## Co3NiAl4 in R3, No. 146, uniaxial [11-20] strain of -1%
MEAM (force field) results
atomic volume: 12.3 Å^3/atom

## rock-salt AlN
GGA-PBEsol results
remark: without LO-TO splitting
highest optical phonon frequency at Γ: 465 cm⁻¹
experimental value: AlN (F-43m): highest zone-centre phonon 646 cm⁻¹ (film, infrared spectroscopic ellipsometry)

## SiPBr in Ima2, No. 46
PET-MAD-S 1.6+D3(BJ) (machine-learned potential) results
remark: doubtful: it relaxed to a cell whose proportions differ from the given one's by over 8%
lowest zone-center optical phonon frequency (negative if imaginary): 67.93 cm⁻¹

## GaY2N3 in P3m1, No. 156
MACE-MPA-0 (machine-learned potential) results
enthalpy of formation: -1.11 eV atom⁻¹

## Nb4As3P in P1, No. 1, P1 ordering, 44% unlike pairs
SevenNet-0 (machine-learned potential) results
enthalpy of formation: -0.70 eV atom⁻¹

## NaTaO3 in R3c
GGA-PBEsol results
atomic volume: 11.9 Å^3/atom
experimental value: NaTaO3 (Pnma): volume 12.54 Å³/atom (diffraction)

## CoPt2NiSi4 in Pm, No. 6
GGA-PBE results
enthalpy of formation: -0.62 eV atom⁻¹

## Ti3SiO8 in Cmmm, No. 65, +2.4% [010]/[100] shear strain
SevenNet-l3i5+D3(BJ) (machine-learned potential) results
E_strain: 0.874 meV per atom
shear stress: 1.195 GPa

## GeSi9 in I-4, No. 82, (001) in-plane biaxial strain of -0.8%
GFN1-xTB (tight binding) results
atomic volume: 22.0 Å^3/atom

## Al2PAs in P-4m2, +4.5% shear strain between [001] and [110]
HSE06 hybrid DFT results
calculated band gap Eg: 1.99 eV

## hexagonal-diamond Ge
SevenNet-l3i5 (machine-learned potential) results
atomic volume: 23.9 Å^3/atom
experimental value: Ge (Fd-3m): volume 22.64 Å³/atom (298 K, diffraction)

## Hg4SSeTe2 in Pm, No. 6, 1.5 GPa
Stillinger-Weber (force field) results
atomic volume: 29.1 Å^3/atom

## YBiSbO4Br in I4/mmm, No. 139, (001) in-plane biaxial strain of -0.75%
PET-OMat-S (machine-learned potential) results
atomic volume: 17.1 Å^3/atom

## Ta2NbGe6 in C222, No. 21, (010) in-plane biaxial strain of +3%
GGA-PBEsol results
lattice parameter a: 5.085 Å
unit cell dimension b: 8.439 Å
c lattice constant: 6.955 Å
density: 9.910 g/cm^3
⟨dNN⟩: 2.721 Å
minimum first-shell distance around Ta: 2.731 Å

## As4SSe3I4 in Pm, No. 6, using the Sb4SSe3I4 cell parameters
PBEsol+D3(BJ) results
calculated band gap Eg: 0.88 eV

## NaCl-type LaSe
PW91 results
density of electronic states g(E) within roughly 0.2 eV on either side of the Fermi level: 0.646 states/eV per atom
average Fermi velocity: 6.383 10⁵ m/s

## InGa2BN4 in Cm, No. 8, 5 GPa
LAK results
directional harmonic mean hole mass ⟨1/mh*⟩⁻¹: 0.553 m₀

## SnGe5Si2 in P3m1, No. 156, uniaxial [0001] strain of -0.5%
r2SCAN+D3(BJ) results
atomic volume: 23.2 Å^3/atom

## NaSc2AgO4 in C2/m, No. 12
SevenNet-0 (machine-learned potential) results
atomic volume: 12.5 Å^3/atom

## HfSnS2Se2 in P3m1, No. 156, (0001) in-plane biaxial strain of +2%
optB88-vdW results
calculated band gap Eg: 0.40 eV

## SiWO5 in I4mm, at 5 GPa
GGA-PBE results
calculated lowest direct bandgap: 1.820 eV

## InAlS3 in Cm, No. 8
revPBE+D3(BJ) results
atomic volume: 19.8 Å^3/atom

## TaNbTe5 in Pm
revPBE results
density of electronic states g(E) within roughly 0.2 eV on either side of the Fermi level: 0.716 states/eV per atom

## Ti2Nb2CN3 in Pmmm, +0.5% uniaxial strain along [010]
PET-OMAD-S (machine-learned potential) results
atomic volume: 10.2 Å^3/atom

## HfVO4 in I4_1md, No. 109
HSE06 hybrid DFT results
largest local magnetic moment (spin contribution): 0.814 Bohr magnetons

## InGa3AlSb5 in R3m, No. 160, (0001) in-plane biaxial strain of -1%
GGA-PBE results
lattice parameter a: 4.415 Å
c lattice constant: 54.87 Å
density: 5.162 g/cm^3
⟨dNN⟩: 2.702 Å
minimum first-shell distance around Ga: 2.683 Å
maximum first-shell bond length around gallium: 2.700 Å

## TiNbSi2 in Pmmm
GGA-PBE results
remark: without LO-TO splitting
highest optical phonon frequency at Γ: 390 cm⁻¹

## PbGeCS in P3m1, No. 156
DFT-LDA results
calculated band gap Eg: 0.00 eV

## BaSrSn2S6 in P-6m2
GGA-PBEsol results
atomic volume: 24.8 Å^3/atom

## Li3SbO4 in Pmn2_1, No. 31
RPBE results
remark: without LO-TO splitting
highest optical phonon frequency at Γ: 660 cm⁻¹

## CdNi2Br6, free-standing 2D crystal, in-plane uniaxial ε = +2%, ⊥ shortest lattice translation
DFT-LDA results
largest local magnetic moment (spin contribution): 1.313 Bohr magnetons
E_strain: 2.030 meV per atom
uniaxial stress (tension positive): 0.828 N/m

## MgCd2ZnS4 in P3m1, No. 156
GGA-PBEsol results
me*: 0.17 m₀